Simulation summary

Mg4SnSiO8 in I-4 / rigid-ion Morse (force field) / lowest zone-center optical phonon frequency (negative if imaginary) 102.1 1/cm
Na2CsNbO4 in I-42m, biaxially strained by -2% in the (001) plane / PBEsol / static εr 7
Cs2Rb2HFBr2 in P2/m / r²SCAN+D3(BJ) / calculated E_gap 3.8 eV
BaZnCu2P2 in P-3m1 / PET-OMat-S (machine-learned potential) / heat of formation -0.4 eV atom⁻¹
TaPt2Ni in I-4m2 / r²SCAN / heat of formation -0.6 eV atom⁻¹
RbKNaRhH6 in P3m1 / PBEsol / bulk modulus 14 GPa
ordered Mg0.5Cd0.25Zn0.25Te in P-42m / SevenNet-0 (machine-learned potential) / shear modulus (VRH average) 11.08 GPa / E_Hill 30.14 GPa / single-crystal elastic constant C11 45.96 GPa / single-crystal elastic constant C12 32.13 GPa / single-crystal elastic constant C13 30.85 GPa / single-crystal elastic constant C33 45.00 GPa
In2PbGeTe2 in Cm, biaxially strained by +3% in the (001) plane / rVV10 / mean atomic volume 38 A^3/atom
CdYSn2 in P4/mmm / HSE06 / Debye temperature from elastic constants 198.1 K
2H-tungsten disulfide / rev-vdW-DF2 / mean atomic volume 18 A^3/atom; vs experiment: volume = 17.68 Å³/atom (diffraction)
half-Heusler TaPtGa / PBEsol (remark: doubtful) / direction-averaged optical dielectric constant 20.63 / mean long-wavelength refractive index 4.542
Zr3S4Te2 in P-3m1, +1% equibiaxial strain in (0001), other strain components zero / r²SCAN+rVV10 (remark: without LO-TO splitting) / maximum zone-center phonon frequency (no LO-TO splitting) 315 1/cm
Mn2PtPd in P4/mmm / PBEsol (remark: not the ground state) / lowest zone-center optical phonon frequency (negative if imaginary) 114.0 1/cm
zinc-blende beryllium sulfide, -2% axial strain in the [001] direction / M06-SX / mean atomic volume 14 A^3/atom
AgCu2PSe4 in I-42m / PET-MAD-S 1.6 (machine-learned potential) / mean atomic volume 22 A^3/atom
KLiS in P-6m2 / PBEsol (remark: without LO-TO splitting) / maximum zone-center phonon frequency (no LO-TO splitting) 410 1/cm
HfIr2Ga in I4/mmm / PET-OMat-S (machine-learned potential) / lowest zone-center optical phonon frequency (negative if imaginary) 115.5 1/cm
Y4Ga3Si in Cm / r²SCAN / density of states within about 0.4 eV of the Fermi energy 0.633 states/eV per atom / highest Γ-point phonon frequency of the simulation cell 286.5 1/cm / ΔE_mix vs. Cmcm YGa and Cmcm YSi -13.22 meV atom⁻¹
ordered Al2Sn0.5Si0.5Te in I-4 / PBEsol / heat of formation -0.1 eV atom⁻¹
PbCl4 in I-42m, at 6 GPa / sX-LDA / calculated E_gap 2.0 eV
BeZnTe2 in I-42d / PET-OMat-S+D3(BJ) (machine-learned potential) (remark: without LO-TO splitting) / maximum zone-center phonon frequency (no LO-TO splitting) 492 1/cm
SrAl2Po4 in I422 / LAK / calculated E_gap 1.2 eV
GaAl2NP2 in P3m1 / mBJ / hole effective mass (harmonic mean over directions) 0.370 m_e
FrCs3CuBr3 in Amm2 / PBEsol / mean atomic volume 47 A^3/atom